Calculated properties

| compound | symmetry | case | method | remark | result | experiment |
|---|---|---|---|---|---|---|
| Mg3ZnO4 | Pm-3m | - | PBEsol0 | - | computed bandgap 4.83 eV | - |
| Li<sub>6</sub>LaYP<sub>4</sub> | P2/m | - | DFT (PBE) | - | P-site bond length averaged over the 10 nearest neighbours 2.774 Å | - |
| KLiH₂S₂ | P4̄m2 | at 4 GPa | BLYP | doubtful | hole eff. mass (directional harmonic avg.) 2.642 m₀ | - |
| Bi<sub>4</sub>Se<sub>3</sub>S<sub>3</sub> | - | 2D sheet | DFT (PBEsol) | - | electron affinity χ 3.84 eV | - |
| W<sub>2</sub>MoS<sub>6</sub> | P3m1 | - | r2SCAN+rVV10 | - | unit-cell parameter a 3.173 Å; lattice parameter c 18.68 Å; ρ 6.688 g/cc; mean NN distance 2.406 Å | - |
| NaLiW2O4 | C2/m | +3% uniaxial strain along [010] | DFT (PBEsol) | - | N(E) within ~0.2 eV of E<sub>F</sub> 0.149 states/eV per atom; uniaxial stress (tension positive) 10.07 GPa | - |
| In<sub>3</sub>Al<sub>2</sub>As<sub>3</sub>Bi<sub>2</sub> | R3m | - | PBE+D3(BJ) | - | formation energy per atom -0.06 eV per atom | - |
| SnWO<sub>5</sub> | I4mm | - | DFT-LDA | - | volume per atom 17.9 Å3/atom | - |
| kesterite-type CZTSe | - | +1% (100) biaxial strain | DFT (PBEsol) | - | volume per atom 22.9 Å3/atom | unstrained Cu2ZnSnSe4 (I-42m): volume = 22.93 Å³/atom (diffraction) |
| InGaN<sub>2</sub> | Cm | under uniaxial strain of +1.6% in the [100] direction | GLLB-SC | - | hole eff. mass (directional harmonic avg.) 0.266 m₀ | - |
| Janus SnSSe | - | uniaxially strained by +3.6% along [11-20], zero transverse strain | PBE+D3 | - | CBM effective mass 0.38 m₀ | - |
| RuMoN<sub>2</sub> | P3m1 | - | DFT (PBE) | - | ρ 7.816 g/cc; mean NN distance 1.962 Å; unit-cell parameter a 3.067 Å; lattice parameter c 5.868 Å; Mo-site bond length averaged over the 4 nearest neighbours 2.068 Å | - |
| HfZr<sub>4</sub>CN<sub>4</sub> | Imm2 | +0.75% shear deformation between [100] and [001] | DFT-LDA | - | N(E) within ~0.2 eV of E<sub>F</sub> 0.305 states/eV per atom | - |
| Ge<sub>5</sub>Si<sub>3</sub> | Cm | -3% (001) biaxial strain | DFT (PBE) | - | volume per atom 21.5 Å3/atom | - |
| ZnSiN2 | R3m | - | PET-OMat-S (machine-learned potential) | - | C<sub>44</sub> 78.33 GPa | - |
| Mg<sub>5</sub>Zn<sub>2</sub>O<sub>7</sub> | C2/m | +3% (100) biaxial strain | DFT (PBE) | - | volume per atom 10.2 Å3/atom | - |
| In<sub>3</sub>SbBi<sub>2</sub> | Pmm2 | -1% (001) biaxial strain | DFT (PBEsol) | - | unit-cell parameter a 4.756 Å; b-axis length 14.55 Å; lattice parameter c 4.947 Å; ρ 8.577 g/cc; mean NN distance 3.049 Å; distance from antimony to the closest atom in its first coordination shell 3.019 Å | - |
| Nb<sub>2</sub>Si<sub>3</sub>C<sub>5</sub> | R3m | under uniaxial strain of -2% in the [0001] direction | DFT (PBEsol) | - | average lateral strain 0.467 % | - |
| GeSc2Se2Te2 | R-3m | - | rVV10 | - | volume per atom 28.3 Å3/atom | - |
| RuSi (ruthenium monosilicide) | P-6m2 | - | DFT (PBEsol) | without LO-TO splitting | highest phonon wavenumber at q = 0 (without LO–TO splitting) 397 cm⁻¹ | - |
| SrCdZnAs<sub>2</sub> | P3m1 | +2% (0001) biaxial strain | DFT (PBEsol) | - | strain along the (0001) plane normal -1.488 % | - |
| h-ScN | P63/mmc | - | HSE06 hybrid DFT | - | computed min. direct gap 2.337 eV | ScN (rock-salt, Fm-3m): smallest direct gap = 2.1 eV |
| ScAg<sub>2</sub> | I4/mmm | under uniaxial strain of +0.5% in the [110] direction | DFT (PBE) | - | N(E) within ~0.2 eV of E<sub>F</sub> 0.428 states/eV per atom; total energy per atom referenced to zero strain 0.256 meV/atom; uniaxial stress (tension positive) 0.741 GPa | - |
| Sc2Co3Al9 | Cmcm | - | DFT (PBE) | - | unit-cell parameter a 12.56 Å; b-axis length 7.329 Å; lattice parameter c 9.091 Å | - |